First-principles data

## FeIn4SbO10 (Pm)
r²SCAN+U results
highest magnetic moment on any atom: 3.91 μB
volume magnetization μ0M: 0.00 T
ferromagnetic stabilization energy relative to the lowest competing magnetic order: -136 meV per magnetic atom

## Mn2MoF7 (C2221)
r²SCAN+U results
highest magnetic moment on any atom: 4.26 μB
volume magnetization μ0M: 0.00 T
ferromagnetic stabilization energy relative to the lowest competing magnetic order: -15 meV per magnetic atom

## FeAl2 (P4/mmm)
r²SCAN results
highest magnetic moment on any atom: 1.79 μB
volume magnetization μ0M: 0.00 T
absolute value of the spin polarization at EF: 0.00 %
ferromagnetic stabilization energy relative to the lowest competing magnetic order: -83.2 meV per magnetic atom

## MnFe4W3O16 (C2)
r²SCAN+U results
highest magnetic moment on any atom: 4.09 μB
volume magnetization μ0M: 0.00 T
ferromagnetic stabilization energy relative to the lowest competing magnetic order: -98 meV per magnetic atom

## Mn2Si3O8 (P-1)
r²SCAN results
highest magnetic moment on any atom: 4.06 μB
volume magnetization μ0M: 0.00 T
ferromagnetic stabilization energy relative to the lowest competing magnetic order: -38 meV per magnetic atom

## NiPtF6 (Fm-3m)
r²SCAN results
highest magnetic moment on any atom: 1.68 μB
volume magnetization μ0M: 0.00 T
ferromagnetic stabilization energy relative to the lowest competing magnetic order: -27 meV per magnetic atom
measured: NiPtF6 (phase not stated): saturation moment per atom 0.138 μB (4.2 K)

## Ga2CrO5 (P63/mmc)
r²SCAN+U results
remark: the magnetic order is undecided
highest magnetic moment on any atom: 1.98 μB
volume magnetization μ0M: 0.27 T
absolute value of the spin polarization at EF: 100 %
ferromagnetic stabilization energy relative to the lowest competing magnetic order: 0.0 meV per magnetic atom

## CrMoO4 (I41md)
r²SCAN+U results
highest magnetic moment on any atom: 2.41 μB
volume magnetization μ0M: 0.73 T
ferromagnetic stabilization energy relative to the lowest competing magnetic order: 18.2 meV per magnetic atom

## SrCuTiS3 (Cmcm)
r²SCAN results
remark: the magnetic order is undecided
highest magnetic moment on any atom: 0.83 μB
volume magnetization μ0M: 0.00 T
ferromagnetic stabilization energy relative to the lowest competing magnetic order: 0.0 meV per magnetic atom

## Li2LaCu3Ru2O12 (Pn-3)
r²SCAN+U results
remark: the magnetic order is undecided
highest magnetic moment on any atom: 0.98 μB
volume magnetization μ0M: 0.17 T
absolute value of the spin polarization at EF: 98 %
ferromagnetic stabilization energy relative to the lowest competing magnetic order: -38 meV per magnetic atom

## Mo3Al4B2 (C2/m)
r²SCAN results
remark: the magnetic order is undecided
highest magnetic moment on any atom: 0.21 μB
volume magnetization μ0M: 0.03 T
absolute value of the spin polarization at EF: 1 %
ferromagnetic stabilization energy relative to the lowest competing magnetic order: 0.0 meV per magnetic atom

## LaNbF7 (P-1)
r²SCAN+rVV10 results
remark: the magnetic order is undecided
highest magnetic moment on any atom: 0.47 μB
volume magnetization μ0M: 0.00 T
ferromagnetic stabilization energy relative to the lowest competing magnetic order: -1 meV per magnetic atom

## Fe2CO2F6 (Ima2)
r²SCAN+rVV10 results
highest magnetic moment on any atom: 4.00 μB
volume magnetization μ0M: 0.00 T
ferromagnetic stabilization energy relative to the lowest competing magnetic order: -120.1 meV per magnetic atom

## AgCuRhTiO4 (Pm)
r²SCAN+U results
remark: the magnetic order is undecided
highest magnetic moment on any atom: 0.31 μB
volume magnetization μ0M: 0.00 T
absolute value of the spin polarization at EF: 8 %
ferromagnetic stabilization energy relative to the lowest competing magnetic order: 0.0 meV per magnetic atom

## La2TcO5 (P21/c)
HSE06 results
highest magnetic moment on any atom: 1.60 μB
volume magnetization μ0M: 0.00 T
ferromagnetic stabilization energy relative to the lowest competing magnetic order: -103 meV per magnetic atom

## Mn2NiGe (I-4m2)
r²SCAN results
highest magnetic moment on any atom: 3.60 μB
volume magnetization μ0M: 0.05 T
absolute value of the spin polarization at EF: 3 %
ferromagnetic stabilization energy relative to the lowest competing magnetic order: -164 meV per magnetic atom

## Cr(BF4)F2 (P2/c)
r²SCAN+U results
highest magnetic moment on any atom: 2.41 μB
volume magnetization μ0M: 0.00 T
ferromagnetic stabilization energy relative to the lowest competing magnetic order: -43 meV per magnetic atom

## Yb3MnAsF5 (P63mc)
r²SCAN+U results
highest magnetic moment on any atom: 3.91 μB
volume magnetization μ0M: 0.00 T
absolute value of the spin polarization at EF: 0.00 %
ferromagnetic stabilization energy relative to the lowest competing magnetic order: -82.6 meV per magnetic atom

## CuCrF8 (I4/m)
r²SCAN+D4 results
remark: the magnetic order is undecided
highest magnetic moment on any atom: 1.14 μB
volume magnetization μ0M: 0.09 T
ferromagnetic stabilization energy relative to the lowest competing magnetic order: -84 meV per magnetic atom

## Sr2YFe3O8 (P4/mmm)
r²SCAN results
highest magnetic moment on any atom: 3.68 μB
volume magnetization μ0M: 0.00 T
ferromagnetic stabilization energy relative to the lowest competing magnetic order: -345 meV per magnetic atom

## MnCo2CuInSi (P4mm)
r²SCAN results
remark: the magnetic order is undecided
highest magnetic moment on any atom: 3.43 μB
volume magnetization μ0M: 0.72 T
absolute value of the spin polarization at EF: 51 %
ferromagnetic stabilization energy relative to the lowest competing magnetic order: 0.0 meV per magnetic atom

## Cs3Mn3GaAsF9 (P2)
r²SCAN results
highest magnetic moment on any atom: 4.27 μB
volume magnetization μ0M: 0.00 T
ferromagnetic stabilization energy relative to the lowest competing magnetic order: -28 meV per magnetic atom

## Sc2CrMoN5 (P3m1)
r²SCAN results
highest magnetic moment on any atom: 2.30 μB
ferromagnetic stabilization energy relative to the lowest competing magnetic order: -111 meV per magnetic atom

## YSc3Fe6Si2 (P3m1)
r²SCAN results
highest magnetic moment on any atom: 2.44 μB
volume magnetization μ0M: 0.00 T
absolute value of the spin polarization at EF: 13 %
ferromagnetic stabilization energy relative to the lowest competing magnetic order: -66 meV per magnetic atom

## Y2ScFe6Os3B6 (C222)
r²SCAN results
highest magnetic moment on any atom: 2.39 μB
volume magnetization μ0M: 0.21 T
absolute value of the spin polarization at EF: 17 %
ferromagnetic stabilization energy relative to the lowest competing magnetic order: -17 meV per magnetic atom

## IrO(NO3)2 (Cmcm)
r²SCAN+rVV10 results
remark: the magnetic order is undecided
highest magnetic moment on any atom: 0.05 μB
volume magnetization μ0M: 0.01 T
absolute value of the spin polarization at EF: 66 %

## BiOsO4 (P-1)
HSE06 results
highest magnetic moment on any atom: 1.26 μB
volume magnetization μ0M: 0.00 T

## La2NiMnO6 (lanthanum nickel manganese oxide) (P-62c)
r²SCAN+U results
highest magnetic moment on any atom: 2.61 μB
volume magnetization μ0M: 0.00 T
ferromagnetic stabilization energy relative to the lowest competing magnetic order: -33 meV per magnetic atom
measured: La2NiMnO6 (P21/c): saturation moment per atom 0.439 μB (polycrystal, 5 K, magnetization up to 5 T); La2NiMnO6 (double perovskite): ordered moment 3 μB (ceramic, for Mn, neutron diffraction)

## MgCr2ZrTe5 (C2/m)
r²SCAN+rVV10 results
remark: the magnetic order is undecided
highest magnetic moment on any atom: 3.78 μB
volume magnetization μ0M: 0.26 T
absolute value of the spin polarization at EF: 58 %
ferromagnetic stabilization energy relative to the lowest competing magnetic order: -1 meV per magnetic atom

## MgVSiO4 (Imma)
r²SCAN+U results
highest magnetic moment on any atom: 2.14 μB
volume magnetization μ0M: 0.00 T
ferromagnetic stabilization energy relative to the lowest competing magnetic order: -263 meV per magnetic atom

## Rb2CuPd2S4 (Fmmm)
r²SCAN+rVV10 results
highest magnetic moment on any atom: 0.37 μB
volume magnetization μ0M: 0.00 T
ferromagnetic stabilization energy relative to the lowest competing magnetic order: -10 meV per magnetic atom

## Co12Pd4N3 (I4/mmm)
r²SCAN results
highest magnetic moment on any atom: 1.98 μB
volume magnetization μ0M: 1.27 T
absolute value of the spin polarization at EF: 90 %
ferromagnetic stabilization energy relative to the lowest competing magnetic order: 62 meV per magnetic atom